Calculations on B₂O₃-II with PBE0 yield a volume per atom of 7 Å3/atom. Experiment gives B2O3 (P3121) a volume of 9.05 Å³/atom (diffraction).
With r²SCAN+rVV10, we obtain for tetragonal FeNiAg₂Se₄ in I-4 a volume per atom of 23 Å3/atom.
With r²SCAN+rVV10, we obtain for orthorhombic Sn₂CaCs₃Br₉ in Pnma a volume per atom of 36 Å3/atom.
Calculations on Ni4GeB in Pnma with r²SCAN yield a volume per atom of 10 Å3/atom.
With r²SCAN, we obtain for hexagonal CaNaP in P-62m a volume per atom of 23 Å3/atom.
Calculations on Be31InPTe31 in Cm with r²SCAN yield a volume per atom of 23 Å3/atom.
With r²SCAN+rVV10, we obtain for monoclinic ScCsO₂ in P2₁/m a volume per atom of 17 Å3/atom.
Calculations on hexagonal MgBaGeO₄ in P6₃ with r²SCAN yield a volume per atom of 16 Å3/atom.